Calculated properties

formula	space group	system	method	remark	result	measured
GaAl2Sb3	Imm2	-	DFT-r2SCAN	-	isotropic shear modulus μ (Hill approximation) 32.94 GPa; polycrystalline Young's modulus (Hill) 82.40 GPa; isotropic Poisson ratio (VRH) 0.251; HV (empirical estimate) 4.974 GPa; longitudinal sound speed in the polycrystalline material 4.635 km/s	-
In6P2As3Sb	P-4m2	-	AK13	-	CBM effective mass 0.06 m0	-
intermetallic YHf2	R-3m, #166	-	DFT-HSE06	-	computed band-gap energy 0.00 eV	-
Zn2GeSiN4	I-4	-1% biaxial strain in the (001) plane	PET-MAD-S 1.6 (machine-learned potential)	-	strain energy 1.760 meV atom⁻¹; mean biaxial stress (tension positive) -2.653 GPa	-
Cs2Cd2SSe2	C2/m	-2% biaxial strain in the (100) plane	DFT-HSE06	-	computed direct band gap 2.334 eV; strain energy 3.391 meV atom⁻¹; mean biaxial stress (tension positive) -0.812 GPa	-
BAl2N3	Cc, #9	under biaxial strain of +1% in the (100) plane	DFT-r2SCAN	-	lattice constant a 5.021 Å; lattice constant b 8.896 Å; lattice parameter c 5.056 Å; theoretical density 3.311 g/cm³; average nearest-neighbor distance 1.694 Å; minimum first-shell coordination distance d_min of N 1.591 Å	-
intermetallic Nb2CrMn	Fm-3m, #225	-	DFT-PBEsol	-	DOS within ~0.2 eV of EF 0.795 states/eV per atom; average band velocity magnitude at EF 4.008 10⁵ m/s	-
CsRbHOBr	P1, #1	in the unit cell of CsRbHOCl	DFT-HSE06	-	computed band-gap energy 4.80 eV	-
intermetallic Cs2SrMgBi2	P-4m2, #115	-	DFT-HSE06	-	CBM effective mass 0.13 m0	-
cobalt manganese oxide CoMnO3	R3, #146	in the unit cell of CoNbO3	DFT-r2SCAN	doubtful: the run may have ended in a false, metastable or unconverged electronic or spin state	computed band-gap energy 0.00 eV	-
hafnium vanadium nitride HfV2N	P4/nmm, #129	in the unit cell of HfTa2N	DFT-PBEsol	-	DOS within ~0.2 eV of EF 0.933 states/eV per atom; spin polarisation in the vicinity of the Fermi level 4.61 %	-
β-PbO2	-	under biaxial strain of -1.2% in the (100) plane	DFT-PBEsol	-	strain energy 1.229 meV atom⁻¹; mean biaxial stress (tension positive) -1.260 GPa	-
lonsdaleite Ge	-	applied [0001]–[11-20] shear of +1.5%	DFT-r2SCAN	without LO-TO splitting	highest Γ-point phonon frequency 295 cm^-1	unstrained Ge (4-layer polytype, P63/mmc): highest zone-centre phonon 299 cm⁻¹ (powder, Raman)
Ti2Ge3C5	R3m	on the lattice of Ti2Si3C5	PBEsol+DMFT	-	largest paramagnetic-state d-shell local moment at long times 0.052 μB; maximum short-time (τ = 0) d-shell moment 1.477 μB	-
intermetallic Pd9AlIn2	Immm, #71	under biaxial strain of +2.4% in the (001) plane	DFT-PBEsol	without LO-TO splitting	highest Γ-point phonon frequency 247 cm^-1	-
intermetallic TiNiIrSn	I-4m2, #119	in the unit cell of TiIrRhSn	LDA+SOC	-	maximum local spin moment 0.377 μB; largest orbital moment magnitude on any atom 0.035 μB	-
potassium gold oxide KAuO2	Cmcm, #63	-	DSH	-	computed band-gap energy 5.23 eV	-
Na4AuIBrCl	P2/m, #10	-	r²SCAN+D4	-	highest Gamma-point phonon wavenumber of the calculated cell 200.4 cm^-1; ΔH_mix relative to Na4AuBr2Cl (P2/m) and Na4AuI2Cl (P2/m) -1.749 meV atom⁻¹	-
intermetallic ZrAg2In4	P4/mmm, #123	-	DFT-HSE06	-	formation energy per atom -0.19 eV atom⁻¹	-
CaMnSe2O8	C2/m, #12	in the unit cell of CaMnS2O8	r²SCAN0	-	maximum local spin moment 4.435 μB	-
LiSe8	P-1	-	r²SCAN+D3(BJ)	-	computed band-gap energy 0.00 eV	-
wurtzite ZnTe	-	-	DFT-PBEsol	-	highest Gamma-point phonon wavenumber of the calculated cell 182.7 cm^-1	-
titanium molybdenum aluminum carbide Ti2MoAlC2	P63mc, #186	-	PET-OMat-S (machine-learned potential)	without LO-TO splitting	highest Γ-point phonon frequency 653 cm^-1	-
MoCo3Al2	P4/mmm	-	EAM (force field)	doubtful: it relaxed to a cell whose proportions differ from the given one's by over 8%	V/N 13.8 A^3/atom	-
CdZn3Se2Te2	Pm, #6	under biaxial strain of -3.6% in the (010) plane	DFT-PBEsol	-	lowest q = 0 optical phonon frequency ν_opt (minus sign if imaginary) 34.01 cm^-1	-
tantalum niobium molybdenum phosphide TaNbMo2P4	Amm2, #38	-	PET-OMat-S (machine-learned potential)	-	lowest q = 0 optical phonon frequency ν_opt (minus sign if imaginary) 124.1 cm^-1	-
w-BN	P63mc	+1% biaxial strain in the (11-20) plane, other dimensions held	DFT-PBEsol	-	computed band-gap energy 4.93 eV	unstrained BN (h-BN, P63/mmc): band gap 6.1 eV
intermetallic LaTiPd2	P4/mmm, #123	-	MACE-MPA-0 (machine-learned potential)	-	lowest q = 0 optical phonon frequency ν_opt (minus sign if imaginary) 65.84 cm^-1	-
yttrium gold carbide YAuC2	Amm2, #38	-	SCAN	-	DOS within ~0.2 eV of EF 0.217 states/eV per atom; average band velocity magnitude at EF 5.148 10⁵ m/s	-
intermetallic YV2Ga2	I4/mmm, #139	at a pressure of 20 GPa	PET-OMat-S (machine-learned potential)	without LO-TO splitting	highest Γ-point phonon frequency 320 cm^-1	-
NaSrGaF6	P312	-	PET-MAD-S 1.6 (machine-learned potential)	-	bulk modulus B0 60 GPa	-
calcium bismuth selenide CaBiSe3	C2/m, #12	-	HISS+SOC	-	computed band-gap energy 1.29 eV	-